First-principles data

| compound | space group | system | method | remark | result | measured |
|---|---|---|---|---|---|---|
| TiSiO4 | C2 | +1% biaxial strain in the (001) plane | rigid-ion Morse (force field) | - | atomic volume 20 Å^3/atom | - |
| PdSe2 | - | two-dimensional crystal | WC | - | electron affinity (EA) 4.0 eV | - |
| beta-NaS | P63/mmc | -0.5% biaxial strain in the (0001) plane | GW (G0W0 from PBE) | - | theoretical VBM–CBM gap 2.9 eV | - |
| gamma-brass Ag5Zn8 | - | uniaxial strain ε = -1.5% along [111] | DFT (PBEsol) | - | atomic volume 15 Å^3/atom | unstrained Ag5Zn8 (I-43m): volume = 15.62 Å³/atom (diffraction) |
| Fe4Co5Pt | Cmmm | uniaxial strain ε = +1% along [001] | DFT (PBEsol) | - | lattice parameter along the a axis 2.774 Å; unit cell dimension b 4.128 Å; unit cell dimension c 20.13 Å; theoretical density 10.28 g/cm3; mean nearest-neighbor separation 2.402 Å; shortest bond length from Fe to its first coordination sphere 2.374 Å | - |
| Sc2CO | R-3m | (0001) in-plane biaxial strain of +1.6% | DFT (PBEsol) | - | atomic volume 12 Å^3/atom | - |
| wurtzite AlN | P6_3mc | shear strain of +3.6% between the [0001] and [1-100] directions | DFT (PBE) | without LO-TO splitting | highest-frequency Γ mode without LO–TO splitting 708 cm⁻¹ | AlN (F-43m): highest zone-centre phonon = 646 cm⁻¹ (film, infrared spectroscopic ellipsometry) |
| CoNiO4 | - | two-dimensional crystal, -2% uniaxial strain along the shortest lattice vector | DFT (PBEsol) | - | net magnetic moment μ 0.2 Bohr magnetons per atom | - |
| antiperovskite Fe3RhN | - | - | DFT (PBEsol) | - | electronic density of states near the Fermi level (within about 0.2 eV) 1.099 states/eV per atom; DOS spin polarization near EF -15.62 %; largest local magnetic moment (spin contribution) 2.379 μB | - |
| K2ZnC2O6 | R-3m | - | LDA+U | doubtful: the cell is unstable against strain in DFT | elastic stiffness c11 207.4 GPa; elastic stiffness c12 93.48 GPa; elastic stiffness c13 46.14 GPa; elastic stiffness c33 77.98 GPa; elastic stiffness c44 -2.76 GPa | - |
| fcc Au | - | - | WC | - | electronic density of states near the Fermi level (within about 0.2 eV) 0.278 states/eV per atom; average vF 13.49 10⁵ m/s | - |
| low cristobalite (SiO2) | - | uniaxial strain ε = -1% along [110] | DFT (PBEsol) | - | mean lateral strain ε_lat -0.080 % | - |